First-principles data

Mg3SnO5 (No. 12) by r2SCAN meta-GGA → calculated Eg^dir 3.91 eV
Sn2OS3 (No. 11) by r2SCAN+rVV10 → calculated Eg^dir 2.21 eV
Mg5Ni2O8 (No. 71) by r2SCAN+U → calculated Eg^dir 1.30 eV
ordered Ga0.75Al0.25N (No. 121) by HSE06 hybrid DFT → calculated Eg^dir 3.63 eV, mass per unit volume 5.45 g/cc, energy relative to competing phases 14 meV/atom; vs lab value: Ga0.75Al0.25N (alloy, P63mc): band gap 3.95 eV (film, 106 nm, 300 K, spectroscopic ellipsometry)
WSi2B2 (No. 41) by HSE06 hybrid DFT → calculated Eg^dir 1.71 eV, calculated electronic band gap Eg with SOC included 1.34 eV
CsGa3Te8Cl12 (No. 1) by HSE06 hybrid DFT → calculated Eg^dir 1.25 eV, calculated electronic band gap Eg with SOC included 1.23 eV
Ca3NbO5 (P-1) by r2SCAN meta-GGA → calculated Eg^dir 0.71 eV
LaYTiO5 (P4/mmm) by r2SCAN meta-GGA → calculated Eg^dir 2.52 eV